Calculated properties

With AM05, we obtain for YCo2Si2 (I4/mmm) (5 GPa) a cell volume per atom of 13.7 Å³ per atom.
Calculations on Ru6Cd5P (Immm) (5 GPa) with GGA-PBEsol yield a cell volume per atom of 15.1 Å³ per atom.
Calculations on Hf2Sn2C3O (R-3m) (at 15 GPa) with GGA-PBEsol yield a cell volume per atom of 12.1 Å³ per atom.
Calculations on Cu2SO3 (P2_1/c) (-0.8% (010) biaxial strain) with GGA-PBEsol yield a cell volume per atom of 11.1 Å³ per atom.
Calculations on HfTiAsSb (P3m1) (12% unlike-species pairs, P3m1 ordering) with GGA-PBEsol yield a cell volume per atom of 20.1 Å³ per atom.
With GGA-PBEsol, we obtain for L21 FeCo2Ga (1.5 GPa) a cell volume per atom of 11.3 Å³ per atom. When FeCo2Ga (Fm-3m) at ambient pressure is measured, the volume is 11.80 Å³/atom (diffraction).
With WC, we obtain for YRu (P63/mmc) a cell volume per atom of 22.4 Å³ per atom.
With r²SCAN, we obtain for MgAg2SnTe4 (Fmm2) a cell volume per atom of 33.6 Å³ per atom.
With r²SCAN, we obtain for InGa6As3Sb4 (R3m) (-3% (0001) biaxial strain) a cell volume per atom of 25.9 Å³ per atom.
Calculations on TaW2B4 (Immm) with PET-MAD-S 1.6 (machine-learned potential) yield a cell volume per atom of 9.8 Å³ per atom.
With GGA-PBEsol, we obtain for CsPbI3 (Cmcm) a cell volume per atom of 44.3 Å³ per atom. As measured, CsPbI3 (Pnma) has a volume of 47.46 Å³/atom (295 K, diffraction).
Calculations on MoC (P63/mmc) with MS2 yield a cell volume per atom of 11.9 Å³ per atom.